First-principles data

When scheelite-type MoO4Pb is calculated with HSE06+D3 (remark: D3 may have made this false), the calculated energy gap is 3.77 eV.
When cubic F2Sr (space group Fm-3m) is calculated with revPBE+D3, the zone-center transverse-optic mode frequency ωTO is 196 cm-1. As measured, F2Sr (Fm-3m) has a zone-centre TO phonon of 213 cm⁻¹ (300 K).
We ran RPBE on orthorhombic H3O6RbSe2 (space group P212121) and found that its lattice parameter along the a axis is 6.363 angstrom, its lattice constant b is 6.928 angstrom and its lattice constant c is 19.246 angstrom. Experimentally, it has a = 5.899, b = 6.243, c = 17.909 Å (diffraction, on the paper's own axes).
We ran DFT (PBE) on CrB-type ScSi (space group Cmcm) and found that its lattice parameter along the a axis is 3.994 angstrom, its lattice constant b is 9.909 angstrom and its lattice constant c is 3.668 angstrom. As measured, ScSi (Cmcm) has a = 3.988, b = 9.882, c = 3.659 Å (powder, experimental cell quoted from ICSD 42946, on the paper's own axes).
We ran r²SCAN0 on rhombohedral C2K2MgO6 (space group R-3m) and found that its calculated energy gap is 7.56 eV.
We ran DFT (r2SCAN) on double perovskite Ba2MgO6W (remark: without LO-TO splitting) and found that its highest optical phonon frequency at Γ is 811 cm-1. In experiments on it, the highest zone-centre phonon is 817 cm⁻¹ (ordered perovskite, nu1 mode of WO6 octahedron, Raman).
When geikielite (MgO3Ti) (space group R-3) is calculated with r²SCANh, the lattice parameter along the a axis is 5.040 angstrom and the lattice constant c is 13.843 angstrom. In experiments on it, a = 5.054, c = 13.898 Å (ilmenite, ceramic, hexagonal setting, X-ray diffraction).
When AsCNb2 MAX phase (space group P63/mmc) is calculated with revPBE+D3, the B0 is 229 GPa. Experimentally, AsCNb2 (P63/mmc) has a bulk modulus of 224 GPa (295 K, synchrotron X-ray diffraction in a diamond anvil cell to 41 GPa).
When Pd3Pb (space group Pm-3m) is calculated with AM05, the E_f is -0.30 eV/atom. In experiments on it, the formation enthalpy is -118.4 kJ/mol, or -0.3068 eV/atom (high-temperature direct synthesis calorimetry).
We ran r²SCANh on rock salt HoN and found that its atomic volume is 14.2 Å³ per atom. As measured, it has a volume of 14.44 Å³/atom (diffraction).
When lillianite (Bi2Pb3S6) is calculated with r²SCAN+rVV10, the B0 is 55 GPa.
We ran HSE06+D3 on CaWO4 (space group I41/a) and found that its calculated direct band gap is 5.80 eV.
We ran hybrid DFT (HSE06) on delta-NTa (space group Fm-3m) and found that its atomic volume is 10.5 Å³ per atom. Experimentally, NTa (P6/mmm) has a volume of 11.31 Å³/atom (diffraction).
We ran PBE0 on spinel Cr2FeS4 and found that its lattice parameter along the a axis is 10.040 angstrom. When it is measured, a = 9.966 Å (daubreeite, spinel type, 298 K, X-ray diffraction).
When orthorhombic YAu3 intermetallic (space group Pmmn) is calculated with DFT (r2SCAN), the atomic volume is 19.8 Å³ per atom.
When TiRh3 (space group Pm-3m) is calculated with revTPSS, the lattice parameter along the a axis is 3.805 angstrom. As measured, it has a = 3.823 Å (AuCu3 type, alloys with 73 to 80 at.% Rh).
We ran hybrid DFT (HSE06) on monoclinic CsLaO12P4 (space group P21) and found that its calculated energy gap is 7.14 eV.
We ran PBE+D3 on monoclinic CrS (remark: D3 may have made this false) and found that its Cr spin moment is 3.03 Bohr magnetons. Experiment gives it an ordered moment of 3.4 μB (monoclinic, for Cr, neutron diffraction).
We ran rVV10 on monoclinic niobium selenide NbSe3 (space group P21/m) and found that its E_f is -0.63 eV/atom.
When MnSiO3 (space group P21/c) is calculated with PBE+D3 (remark: D3 may have made this false), the Mn spin moment is 4.06 Bohr magnetons.
When delta′-Al3Li (space group Pm-3m) is calculated with DFT (PBEsol), the C33 is 136 GPa, the C44 is 41.8 GPa and the C66 is 41.8 GPa.
We ran DFT (PBE) on orthorhombic FeLa4Sb2Se10 (space group Pbcm) and found that its lattice parameter along the a axis is 15.768 angstrom, its lattice constant b is 7.983 angstrom and its lattice constant c is 13.834 angstrom. In the lab, it shows a = 15.596, b = 7.869, c = 13.96 Å (293 K, diffraction, on the paper's own axes).
When orthorhombic erbium silicide ErSi (space group Cmcm) is calculated with vdW-DF3-opt2, the lattice parameter along the a axis is 4.201 angstrom, the lattice constant b is 10.368 angstrom and the lattice constant c is 3.783 angstrom. Experiment gives ErSi (Cmcm) a = 4.195, b = 10.353, c = 3.779 Å (diffraction, on the paper's own axes).
We ran r²SCANh on rock salt NNd (structure relaxed at the r²SCAN level) (remark: 4f levels left out) and found that its calculated direct band gap is 0.73 eV.